DFT results

Within r²SCAN+rVV10, Rb2Pt2In (space group Immm) is found to have a rigidity modulus of 19 GPa and a Young's modulus (Y) of 51 GPa. Within r2SCAN meta-GGA, RbScZr₂O₆ (space group P3̄1m) is found to have a mass per unit volume of 3.69 g/cm3, an energy relative to the most stable decomposition products of 75 meV atom⁻¹ and a cohesive energy (E_coh) of 6.71 eV per atom. CoPd₂As₆ (space group Pbca) was studied in r2SCAN meta-GGA, where its formation energy per atom equals -0.3 eV per atom. monoclinic GaAlO3 (space group C2/m) was studied in r2SCAN meta-GGA, where its average volume per atom equals 10 Å³/atom. Within an estimate of Ce³⁺'s light (r²SCAN+U ΔSCF and a learned potential's force constants, scaled to measurement), BaThO3 (space group Pnma) (site: Th) is found to have an estimated E_em (Ce³⁺, 5d→4f) of 2.65 eV. Sc₄SeS₄ (space group C222₁) was studied in r2SCAN meta-GGA, where its net magnetic moment μ equals 0.0 μB/atom. Sr₇PbCu₁₆O₂₄ (space group Pmmm) was studied in r²SCAN+U, where its mass per unit volume equals 5.78 g/cm3 and its energy relative to the most stable decomposition products equals 23 meV atom⁻¹. Mg₂ZnO₃ (space group C2/c) was studied in r²SCAN+rVV10, where its net magnetic moment μ equals 0.0 μB/atom.